First-principles data

strontium sulphide (SrS) (Pm-3m), at p = 4.5 GPa | HSE06 | volume 23 Å³/atom [lab value: SrS (Fm-3m) at ambient pressure: volume = 27.26 Å³/atom (diffraction)]
CaIrFeP2 (I-4m2) | r²SCAN | density of states within about 0.2 eV of the Fermi level 0.316 states/eV per atom | shear modulus (Hill average) 90.25 GPa | Young's modulus (Hill average) 215.9 GPa | elastic constant C11 304.9 GPa | elastic constant C12 109.3 GPa | elastic constant C13 63.76 GPa
SrSnTeO6 (P312) | MACE-MPA-0 (machine-learned potential) | lowest optical phonon at the zone centre (negative if imaginary) 111.0 cm⁻¹
PdSiS (Pca21) | MS-B86bl | hole mass (harmonic mean over directions) 0.372 m_e
Mg2PbH6 (P-31m) | PET-MAD-S 1.6 (machine-learned potential) | bulk modulus 38 GPa
C4H6As10 (P21/c), at p = 2 GPa | rVV10 (remark: doubtful: the gap is so narrow that the bands may be crossed or inverted) | calculated smallest direct gap 0.048 eV
In3BP4 (Imm2), +2.4% biaxial strain in the (001) plane | GFN1-xTB (tight binding) | volume 24 Å³/atom
VNb2TaSi4 (Pmmm), at p = 12 GPa | r²SCAN | lattice constant a 3.413 Å | lattice constant b 4.427 Å | lattice constant c 7.457 Å | density 7.812 g/cm³ | mean distance to the nearest neighbour 2.509 Å | mean distance from the Nb site to its 12 nearest neighbours 2.762 Å
Rb2InBiBr6 (R3) | PBEsol | formation energy -1.3 eV/atom
CaInSn4 (Immm), on the lattice of SrInSn4 | LDA | reflectance at 589 nm 75.20 % | refractive index at 589 nm 2.053 | extinction coefficient at 589 nm 4.878 | refractive index at 193 nm 0.358 | extinction coefficient at 193 nm 1.908
CaPd4O8 (R-3m), (0001) biaxial strain, ε = +1.5% | r²SCAN | energy relative to the unstrained cell 4.849 meV/atom | mean in-plane stress, positive in tension 3.499 GPa
Ga2TeSe (P-3m1), P-3m1 order with 0% unlike pairs | HSE06+D3 | density 5.166 g/cm³ | mean distance to the nearest neighbour 2.505 Å